Computed values

## S24Zr13 in P-1
DFT (r2SCAN) results
compression modulus: 40 GPa

## ScSnO2 in R-3m
DFT (r2SCAN) results
compression modulus: 128 GPa

## GeMg2Pt in P6_3/mmc
DFT (r2SCAN) results
compression modulus: 99 GPa

## CoZnZr6 in I4/mmm
DFT (r2SCAN) results
compression modulus: 103 GPa

## KO3Pt in R-3
DFT (r2SCAN) results
compression modulus: 80 GPa

## Co4Se8Sn in F-43m
DFT (r2SCAN) results
compression modulus: 68 GPa

## Nb2PS10Tl in Pc
r2SCAN+rVV10 results
compression modulus: 26 GPa

## FeHf6Sn2 in P-62m
DFT (r2SCAN) results
compression modulus: 123 GPa

## sodium monouranate in Cmmm
DFT (r2SCAN) results
compression modulus: 44 GPa

## Li2C2N8·2H2O in P-1
r2SCAN+rVV10 results
compression modulus: 34 GPa

## B2CNiRhY in I-4m2
DFT (r2SCAN) results
compression modulus: 209 GPa

## I5La2 in P2_1/m
r2SCAN+rVV10 results
compression modulus: 20 GPa

## Y2MgAg in P4/mmm
DFT (r2SCAN) results
compression modulus: 53 GPa

## Ba2NbO4 in I4/mmm
DFT (r2SCAN) results
compression modulus: 122 GPa

## CSeZr2 MAX phase
DFT (r2SCAN) results
compression modulus: 159 GPa

## F2Sr2Te in I4/mmm
DFT (r2SCAN) results
compression modulus: 51 GPa

## AuF6Sb in P-1
DFT (r2SCAN) results
compression modulus: 16 GPa

## YCrO3 in Pnma
r2SCAN+U results
compression modulus: 207 GPa
measured: bulk modulus 208.4 GPa

## AsLaSe in P2_1/m
r2SCAN+rVV10 results
compression modulus: 72 GPa

## IrNV2 in R3m
DFT (r2SCAN) results
compression modulus: 305 GPa

## diindium trisulfide in P6_1
r2SCAN+rVV10 results
compression modulus: 28 GPa
measured: In2S3 (I41/amd): bulk modulus 57 GPa (powder, 300 K, synchrotron X-ray diffraction in a diamond anvil cell)

## Al2Ni3Y in P6/mmm
DFT (r2SCAN) results
compression modulus: 136 GPa

## AsP3S4Y8 in R-3m
DFT (r2SCAN) results
compression modulus: 91 GPa

## RuOBr2 in Immm
r2SCAN+rVV10 results
compression modulus: 51 GPa

## CuMn5Se8 in F-43m
DFT (r2SCAN) results
compression modulus: 68 GPa

## Sr6N2Te3 in R-3c
r2SCAN+rVV10 results
compression modulus: 43 GPa

## Ga2OY4 in I4/mmm
DFT (r2SCAN) results
compression modulus: 77 GPa

## C12H10ClFN2O2 in P-1
r2SCAN+rVV10 results
compression modulus: 12 GPa

## BaScSe3 in C2/m
r2SCAN+rVV10 results
compression modulus: 38 GPa

## AlGa2Ge2PdSc3 in Amm2
DFT (r2SCAN) results
compression modulus: 105 GPa

## AlO4W in C2/m
r2SCAN+U results
compression modulus: 265 GPa

## CaGe in Cmcm
DFT (r2SCAN) results
compression modulus: 52 GPa